Simulation summary

HSE06 gives the (10-11) surface of CaZn2Bi2 [P-3m1] (10.4 Å film) a calculated E_gap of 0.68 eV.

HSE06 gives the (101) surface of scheelite-type LuVO4 [I41/a] (9.0 Å film) a calculated E_gap of 4.72 eV. Experiment gives bulk LuVO4 (I41/amd) a band gap of 3.79 eV (normal-incidence reflectance maximum).

HSE06 predicts that the (100) TlHBr2 surface [I4/mcm, No. 140] (14.7 Å slab) has a calculated E_gap of 3.66 eV.

TPSS gives Mg12S10TeSe [C2, No. 5] a calculated E_gap of 2.82 eV.

HISS+SOC predicts that the (100) double perovskite Cs2AgAuCl6 surface [I4/mmm, No. 139] (7.2 Å slab) has a calculated E_gap of 2.97 eV.

MS-B86bl gives Pd2PtB2 [C2, No. 5] a calculated E_gap of 0.00 eV.

HSE12s gives the (100) BaVAs2O8 surface [C2/m, No. 12] (4.1 Å slab) a calculated E_gap of 1.70 eV.

LDA gives LiMgRh2Zn2 [P1, No. 1] a calculated E_gap of 0.00 eV.

HISS predicts that Ni3GeSe4 [I-42m, No. 121] has a calculated E_gap of 0.00 eV.

HSEsol gives alpha-quartz GeO2 [P3221] a calculated E_gap of 5.34 eV. Measurements on it find a band gap of 6.6 eV (hexagonal, quartz type).

LDA gives the (11-20) PtPd surface [P-6m2, No. 187] (9.5 Å slab) a calculated E_gap of 0.00 eV.

r2SCAN predicts that the (010) TiTaNi2Si2 surface [Amm2, No. 38] (3.9 Å slab) has a calculated E_gap of 0.00 eV.

HSE06 gives the (10-11) HfTa2Nb2 surface [R-3m, No. 166] (11.7 Å slab) a calculated E_gap of 0.00 eV.

r2SCAN+D3(BJ) gives the (100) Sr2IrO3 surface [Immm, No. 71] (7.3 Å slab) a calculated E_gap of 0.00 eV.

optPBE-vdW gives Cs2TaI6 [Fm-3m] a calculated E_gap of 0.00 eV.

SG4 predicts that a (100) film of Ti2WB2 (about 9 Å thick (on the ordered crystal's own axes), with Sc for the outermost Ti) has a calculated E_gap of 0.00 eV.

PBEsol predicts that MnSn2 [I4/mcm, No. 140] has a calculated E_gap of 0.00 eV.

HSE06 gives the (0001) Ag3Ga2 surface [R-3, No. 148] (10.7 Å slab) a calculated E_gap of 0.00 eV.

HSE06 gives the (010) Cs2NaVO4 surface [P21/m, No. 11] (15.3 Å slab) a calculated E_gap of 4.90 eV.

HISS gives ZrNbFe2P2 [Pmn21, No. 31] a calculated E_gap of 0.00 eV.

HSE06 gives V2Mn3CoSi2 [R3m, No. 160] (remark: doubtful) a calculated E_gap of 0.73 eV.

PBEsol gives the (100) surface of SrLaNiO4 [I4mm] (3.8 Å film) a calculated E_gap of 0.00 eV.

EV93 predicts that YW4Cu3O12 [Im-3, No. 204] has a calculated E_gap of 0.00 eV.

HSE03 gives CaYRh2 [P4/mmm, No. 123] a calculated E_gap of 0.00 eV.